Computed values

[DFT (r2SCAN)] AlNi2Mg (Fm-3m): average volume per atom = 12.5 Å³/atom
[DFT (LDA)] RuNbTa (I4mm): near-Fermi-level density of states (DOS, window half-width ≈ 0.2 eV) = 0.958 states/eV per atom, Fermi velocity averaged over the Fermi surface = 3.800 10⁵ m/s
[DFT (PBEsol)] Ca2MgSbAs (Cmc21): average volume per atom = 26.4 Å³/atom
[SCAN] Mg2Zn2S3Se (P3m1): theoretical smallest direct gap = 2.425 eV
[DFT (PBEsol)] CaNbVO6 (Cm): average volume per atom = 12.8 Å³/atom
[DFT (LDA)] CsKPdH2 (I4mm): softest optical mode frequency at q = 0 (negative if unstable) = 41.29 cm^-1
[PBEsol+DMFT] HfMoSe2Te2 (P-6m2): maximum long-time d-shell magnetic moment in the paramagnetic phase = 0.109 μ_B, maximum equal-time d-shell moment = 1.820 μ_B, mass enhancement factor = 1.055
[Vashishta (force field)] 3C-silicon carbide (F-43m): average volume per atom = 10.3 Å³/atom; vs observed: volume 10.35 Å³/atom (diffraction)
[B3LYP] PbPtYLi (F-43m): theoretical smallest direct gap = 1.167 eV
[DFT (PBEsol)] aluminum phosphide (P42/mnm): average volume per atom = 21.4 Å³/atom
[DFT (r2SCAN)] GeSi2 (I41/amd), under 0.5 GPa: average volume per atom = 20.8 Å³/atom
[DFT (r2SCAN)] AcLi2BS4 (I-42m): a = 6.360 Å, unit-cell parameter c = 7.508 Å, ρ_calc = 4.155 g/cm^3, average nearest-neighbor distance = 2.220 Å, average S nearest-neighbor distance = 1.948 Å
[DFT (r2SCAN)] Al4NiY3 (Im-3m) (remark: doubtful: the cell and its end members may not have kept one structure): YAl–NiAl mixing energy (Pm-3m endmembers as reference) = 334.7 meV per atom
[PET-OMAD-S (machine-learned potential)] ordered Cd2PtIn0.5Al0.5 (P-6m2): bulk modulus B = 110 GPa
[r2SCAN+D3(BJ)-ATM] zinc sulfide (R3m), (0001) plane strained biaxially by +3%: average volume per atom = 20.2 Å³/atom; vs observed: unstrained ZnS (16-layer polytype, P63mc): volume 19.78 Å³/atom (diffraction)
[MACE-MPA-0+D3(BJ) (machine-learned potential)] NiScLiGe (F-43m): vL (polycrystal) = 6.373 km/s, polycrystalline shear wave velocity = 3.850 km/s, θD from the mean sound velocity = 535.6 K